Simulation summary

According to HSE06+D3, COS in R3m (at 6 GPa) has a calculated band gap of 5.29 eV.
According to LDA, V4AuAsO2 in P-6m2 (in the unit cell of Ti4AuAsO2) has a density of electronic states g(E) within roughly 0.2 eV on either side of the Fermi level of 1.124 states/eV per atom.
At the TM level, the Ta-V-Mn compound Ta4VMn5 in P4/mmm (-1% (001) biaxial strain) shows a density of electronic states g(E) within roughly 0.2 eV on either side of the Fermi level of 0.270 states/eV per atom.
At the TASK level, Hf3Te2 in I4/mmm (-1.2% biaxial strain in the (001) plane) shows a density of electronic states g(E) within roughly 0.2 eV on either side of the Fermi level of 0.302 states/eV per atom.
According to HSE06, SrGe2I6 in C2/m (under biaxial strain of +2% in the (001) plane, other dimensions fixed) has a calculated lowest direct band-gap energy E_dir of 3.097 eV.
According to r2SCAN, the Mo-Ag-Ni compound Mo5Ag3Ni2 in Cm (at 10 GPa) has a density of electronic states g(E) within roughly 0.2 eV on either side of the Fermi level of 0.669 states/eV per atom.
According to r2SCAN, strontium calcium gallium oxide (SrCa2Ga4O9) in R32 has a volume per atom of 11.7 A^3/atom.
At the rVV10 level, C4H8N2O2Se in P-1 (-1% (010) biaxial strain) shows a volume per atom of 9.6 A^3/atom.
According to SCAN, calcium molybdenum silver oxide (Ca2MoAgO6) in C2/m (remark: doubtful: it includes the strain energy of another functional's geometry) has a ΔEf of -2.29 eV/atom.
According to r2SCAN, the Mg-Sc-Al compound MgScAl6 in P4/mmm (-0.5% (001) biaxial strain) has a unit cell dimension a of 5.765 Å, a volumetric mass density of 2.815 g/cm^3, a mean NN distance of 2.876 Å and a strain perpendicular to the (001) plane of 0.226 %.
At the PET-OMat-S (machine-learned potential) level, zirconium titanium boride (ZrTi3B2) in P1 (P1 ordered phase, 46% dissimilar pairs) shows a vt (polycrystal) of 3.841 km/s and a Debye temperature from elastic constants of 526.6 K.
At the rigid-ion Morse (force field) level, wollastonite-type CaGeO3 (+0.8% (001) biaxial strain) shows a volume per atom of 14.6 A^3/atom. In experiments on unstrained CaGeO3 (P-1), the volume is 14.31 Å³/atom (diffraction).
According to r2SCAN, Co2WSi3 in P-4m2 (-0.8% biaxial strain in the (001) plane) has a calculated lowest direct band-gap energy E_dir of 0.550 eV.
At the r2SCAN level, AlB2-type HfB2 (+2% [0001] uniaxial strain) shows a density of electronic states g(E) within roughly 0.2 eV on either side of the Fermi level of 0.098 states/eV per atom, a strain energy of 5.062 meV atom⁻¹ and a uniaxial tensile stress (negative in compression) of 8.382 GPa.
At the r2SCAN level, CdMnSe2 in Cm shows a volumetric mass density of 5.000 g/cm^3, a mean NN distance of 2.566 Å, a unit cell dimension a of 7.324 Å, a b-axis lattice constant of 4.259 Å, a unit-cell parameter c of 7.345 Å and a cell angle beta (conventional cell) of 109.4 °.
According to HSE06, Ge2SnSiO8 in Pmmm (uniaxial [001] strain of +2%, laterally clamped) has a calculated lowest direct band-gap energy E_dir of 3.330 eV.